Relaxed structures from a DFT study of Cu on Pb's site in PbSe (Fm-3m)

They can include metastable forms and reference structures, such as a clean host or a free molecule. Learned potentials proposed many of the starting structures, and made any amorphous part.

A periodic cell (CuPb26Se27, net moment 1 μB), relaxed in DD-RSH-CAM:
54
Lattice="9.2109 0 -9.2109 0 9.2109 -9.2109 9.2109 9.2109 0" pbc="T T T"
Pb 15.434 15.407 -18.376
Cu 9.887 9.944 -17.744
Se 9.188 9.216 -15.49
Pb 9.268 6.213 -15.364
Pb 6.225 9.229 -15.367
Se 12.237 12.295 -15.394
Se 15.308 15.323 -15.4
Pb 12.339 9.225 -15.297
Pb 9.258 12.282 -15.306
Pb 12.328 15.394 -15.306
Se 9.162 6.089 -12.347
Se 6.084 9.196 -12.333
Pb 9.222 9.207 -12.267
Se 12.249 9.201 -12.328
Se 9.16 12.282 -12.332
Se 15.303 12.275 -12.327
Se 12.231 15.324 -12.323
Pb 6.193 6.161 -12.23
Pb 12.317 6.179 -12.229
Pb 3.056 9.229 -12.198
Pb 6.183 12.265 -12.241
Pb 12.323 12.268 -12.233
Pb 9.258 15.408 -12.201
Se 9.161 2.988 -9.262
Se 6.074 6.09 -9.258
Se 12.22 6.108 -9.251
Se 9.133 9.134 -9.288
Se 6.09 12.28 -9.261
Se 12.231 12.302 -9.253
Se 9.163 15.218 -9.258
Pb 6.213 3.014 -9.162
Pb 3.059 6.215 -9.156
Pb 9.246 6.15 -9.175
Se 2.931 9.217 -9.232
Pb 6.155 9.206 -9.201
Pb 12.342 9.223 -9.163
Se 15.268 9.194 -9.233
Pb 3.116 12.282 -9.166
Pb 9.254 12.305 -9.168
Se 6.093 3.072 -6.187
Se 3.026 6.115 -6.182
Se 9.17 6.107 -6.2
Se 6.09 9.2 -6.17
Se 12.247 9.21 -6.171
Se 9.168 12.302 -6.19
Pb 3.115 3.06 -6.098
Pb 6.195 6.179 -6.106
Pb 9.259 9.222 -6.08
Pb 6.191 12.267 -6.1
Se 9.187 9.193 -3.151
Se 3.022 3.073 -3.118
Se 6.092 6.117 -3.117
Pb 0.05 3.012 -3
Pb 6.233 9.216 -2.983

A periodic cell (CuPb26Se27, charge +1), relaxed in DD-RSH-CAM:
54
Lattice="9.2109 0 -9.2109 0 9.2109 -9.2109 9.2109 9.2109 0" pbc="T T T"
Pb 12.276 12.29 -18.377
Se 9.166 9.195 -15.442
Pb 9.263 12.288 -15.365
Se 12.249 12.259 -15.39
Se 15.319 15.372 -15.412
Pb 12.298 9.224 -15.342
Pb 12.317 15.32 -15.324
Se 12.27 9.203 -12.381
Se 9.167 6.156 -12.328
Se 6.081 9.2 -12.341
Pb 9.201 9.23 -12.347
Se 9.167 12.285 -12.35
Se 15.303 12.256 -12.335
Se 12.227 15.373 -12.318
Pb 6.196 6.122 -12.235
Pb 6.202 12.301 -12.229
Pb 12.321 12.299 -12.223
Pb 9.255 15.396 -12.167
Pb 9.262 3.012 -12.122
Se 6.098 6.156 -9.262
Se 2.993 9.194 -9.268
Se 9.12 9.24 -9.309
Se 6.078 12.281 -9.261
Se 9.187 2.442 -9.244
Pb 6.306 3.012 -9.168
Pb 3.099 6.136 -9.173
Se 12.198 6.158 -9.242
Pb 9.241 6.272 -9.187
Pb 6.082 9.229 -9.233
Pb 12.299 9.23 -9.194
Se 15.217 9.211 -9.225
Pb 9.254 12.309 -9.176
Se 12.21 12.263 -9.241
Pb 6.261 15.394 -9.175
Se 9.191 15.822 -9.238
Cu 0.429 9.143 -8.796
Pb 6.181 0.009 -6.172
Se 6.107 3.046 -6.198
Se 3.036 6.174 -6.18
Se 9.186 6.159 -6.229
Se 6.047 9.203 -6.154
Se 12.24 9.208 -6.189
Se 9.187 12.266 -6.218
Pb 3.116 3.108 -6.104
Pb 0.046 6.14 -6.12
Pb 6.198 6.115 -6.113
Pb 9.234 9.229 -6.127
Pb 6.207 12.298 -6.11
Se 9.202 9.211 -3.208
Se 3.02 3.046 -3.11
Se 6.097 6.156 -3.121
Pb 3.047 0.01 -3.038
Pb 3.108 6.114 -3.023
Pb 6.196 9.217 -3.026

A periodic cell (CuPb26Se27, charge +1), relaxed in DD-RSH-CAM:
54
Lattice="9.2109 0 -9.2109 0 9.2109 -9.2109 9.2109 9.2109 0" pbc="T T T"
Pb 12.296 12.263 -18.384
Pb 15.436 15.41 -18.381
Se 9.172 9.193 -15.512
Pb 6.181 9.228 -15.355
Se 12.24 12.275 -15.399
Se 15.314 15.364 -15.407
Pb 12.328 9.229 -15.312
Pb 9.258 12.264 -15.346
Pb 12.32 15.335 -15.32
Se 12.249 9.195 -12.354
Se 9.169 6.153 -12.311
Se 6.087 9.196 -12.339
Pb 9.212 9.233 -12.316
Se 9.168 12.282 -12.325
Se 15.31 12.267 -12.329
Se 12.233 15.365 -12.323
Pb 6.192 6.127 -12.239
Pb 3.076 9.229 -12.249
Pb 15.41 9.229 -12.234
Pb 6.194 12.29 -12.238
Pb 12.325 12.28 -12.241
Pb 9.261 15.411 -12.205
Se 6.116 6.152 -9.26
Se 12.207 6.154 -9.254
Se 2.917 9.193 -9.256
Se 9.124 9.244 -9.305
Se 6.103 12.28 -9.26
Se 9.188 2.409 -9.242
Pb 6.253 2.995 -9.166
Pb 3.104 6.152 -9.179
Pb 9.25 6.305 -9.18
Pb 6.112 9.232 -9.221
Pb 12.354 9.228 -9.177
Se 15.256 9.205 -9.233
Pb 9.265 12.228 -9.166
Se 12.214 12.265 -9.248
Se 9.194 15.926 -9.235
Cu 0.326 9.176 -8.894
Se 6.108 3.06 -6.198
Se 3.023 6.155 -6.192
Se 9.173 6.155 -6.221
Se 6.071 9.195 -6.177
Se 12.24 9.197 -6.187
Se 9.18 12.267 -6.214
Pb 3.119 3.081 -6.101
Pb 6.181 6.127 -6.109
Pb 0.041 6.153 -6.115
Pb 9.252 9.229 -6.076
Pb 6.19 12.28 -6.107
Se 9.194 9.205 -3.171
Se 3.019 3.061 -3.109
Se 6.102 6.155 -3.116
Pb 0.054 2.996 -2.967
Pb 3.112 6.127 -3.037

A periodic cell (CuPb26Se27, net moment 1 μB), relaxed in HSE06:
54
Lattice="9.2109 0 -9.2109 0 9.2109 -9.2109 9.2109 9.2109 0" pbc="T T T"
Pb 12.299 12.265 -18.365
Pb 15.477 15.432 -18.372
Se 9.181 9.202 -15.519
Pb 6.2 9.217 -15.363
Se 12.233 12.271 -15.405
Se 15.314 15.345 -15.428
Pb 9.279 12.266 -15.343
Pb 12.343 15.362 -15.299
Se 6.072 9.197 -12.353
Se 9.151 6.129 -12.322
Pb 9.206 9.227 -12.35
Se 12.214 9.199 -12.339
Se 9.151 12.265 -12.334
Se 15.289 12.258 -12.348
Se 12.209 15.345 -12.323
Pb 6.204 6.136 -12.228
Pb 12.332 6.152 -12.226
Pb 3.067 9.218 -12.232
Pb 6.205 12.295 -12.228
Pb 12.332 12.281 -12.226
Pb 9.27 15.432 -12.165
Se 6.104 6.13 -9.276
Se 12.198 6.143 -9.257
Se 9.092 9.244 -9.333
Se 15.222 9.204 -9.262
Se 6.093 12.263 -9.276
Se 12.206 12.266 -9.256
Se 9.192 2.369 -9.237
Pb 6.283 3 -9.158
Pb 3.108 6.174 -9.155
Pb 9.271 6.321 -9.16
Se 2.908 9.201 -9.246
Pb 6.081 9.226 -9.227
Pb 12.348 9.222 -9.169
Pb 9.28 12.218 -9.15
Se 9.191 16 -9.236
Cu 0.366 9.19 -8.855
Se 6.1 3.052 -6.217
Se 3.021 6.137 -6.194
Se 9.17 6.143 -6.229
Se 6.086 9.198 -6.21
Se 12.24 9.203 -6.186
Se 9.171 12.268 -6.222
Pb 3.132 3.078 -6.089
Pb 0.066 6.175 -6.112
Pb 6.206 6.152 -6.1
Pb 3.123 9.22 -6.097
Pb 9.262 9.223 -6.081
Pb 6.206 12.281 -6.1
Se 9.165 9.204 -3.204
Se 2.999 3.053 -3.115
Se 6.08 6.135 -3.135
Pb 6.194 9.217 -3.029
Pb 0.063 3.002 -2.938

A periodic cell (CuPb26Se27, net moment 1 μB), relaxed in DD-RSH-CAM:
54
Lattice="9.2109 0 -9.2109 0 9.2109 -9.2109 9.2109 9.2109 0" pbc="T T T"
Pb 12.31 12.271 -18.367
Pb 15.454 15.437 -18.372
Se 9.164 9.198 -15.516
Pb 6.181 9.216 -15.357
Se 12.234 12.278 -15.404
Se 15.308 15.342 -15.428
Pb 9.274 6.164 -15.306
Pb 9.276 12.272 -15.333
Pb 12.342 15.363 -15.301
Se 6.066 9.199 -12.359
Se 9.15 6.124 -12.316
Pb 9.213 9.224 -12.311
Se 12.225 9.2 -12.341
Se 9.151 12.269 -12.338
Se 15.289 12.259 -12.349
Se 12.21 15.342 -12.33
Pb 6.196 6.146 -12.236
Pb 12.333 6.153 -12.23
Pb 3.076 9.216 -12.249
Pb 6.198 12.287 -12.235
Pb 12.33 12.281 -12.23
Pb 9.27 15.438 -12.188
Se 6.111 6.126 -9.277
Se 12.195 6.143 -9.259
Se 2.91 9.197 -9.261
Se 15.255 9.202 -9.256
Se 9.114 9.265 -9.313
Se 6.09 12.267 -9.277
Se 12.204 12.262 -9.256
Se 9.186 2.428 -9.242
Pb 6.263 2.986 -9.16
Pb 3.125 6.164 -9.158
Pb 9.261 6.307 -9.169
Pb 6.119 9.223 -9.218
Pb 12.353 9.221 -9.172
Pb 9.273 12.267 -9.158
Se 9.184 15.934 -9.243
Cu 0.354 9.186 -8.865
Se 6.097 3.057 -6.217
Se 3.022 6.131 -6.194
Se 9.168 6.143 -6.232
Se 6.086 9.2 -6.2
Se 12.242 9.204 -6.184
Se 9.171 12.264 -6.224
Pb 3.134 3.078 -6.088
Pb 6.201 6.152 -6.099
Pb 3.139 9.218 -6.082
Pb 9.259 9.221 -6.079
Pb 6.201 12.282 -6.102
Se 9.17 9.203 -3.173
Se 2.999 3.057 -3.119
Se 6.081 6.135 -3.134
Pb 0.061 2.987 -2.958
Pb 6.196 9.216 -3.026
